Calculations on the Vac_Al⁰ defect in GaAlPSb (space group R3m) (-2.25% biaxial strain in the (0001) plane of the ordered structure, 28-atom supercell, referenced to the pure elements) with AM05 (remark: doubtful: it includes the strain energy of another functional's geometry) yield an E_f of 0.7 eV.

With DFT (PBE), we obtain for the (112̄0) surface plane of Be₂BiI (space group P3m1) (thickness t = 10.3 Å) (remark: doubtful: the cells may differ in a second way, such as a distortion that only some of them made, so their differences needn't come from the stated change) a calculated band gap E_g of 1.2 eV.

With DFT (PBEsol), we obtain for the (110) surface plane of CsCl-type CoSi (thickness t = 11.7 Å) a mean nearest-neighbor separation of 2.338 angstrom, a distance between the top and bottom atomic planes of the slab of 9.954 angstrom and a min. internuclear distance of 2.273 angstrom.

Calculations on the Bi_Te defect (site 2 of 3) in Mo₂SeTe₃ (space group P3m1) (doped with 16.7% bismuth) with PBE0 yield a calculated energy separation between the highest filled and lowest empty states of 0.000 eV.

Calculations on an isolated sheet of ZrSSe (space group P3m1) (thickness 1 layer) with rSCAN (remark: doubtful) yield a valence band maximum below the vacuum level of 6.2 eV.

Calculations on the (001) surface plane of cubic ZrOS (thickness t = 8.5 Å) with DFT-LDA yield a valence band maximum below the vacuum level of 5.2 eV.

In the lab, the (110) surface of InP (F-43m) shows an ionisation energy of 5.69 eV ((110) face, photoelectric threshold). With PBEsol+D3, we obtain for the (110) surface plane of zinc-blende InP (thickness t = 16.9 Å) a valence band maximum below the vacuum level of 5.1 eV.

With r2SCAN meta-GGA, we obtain for In substituting for Ge (site 5 of 5) in GeC (space group Cm) (1 in 15) a ΔE_sub of 2.4 eV.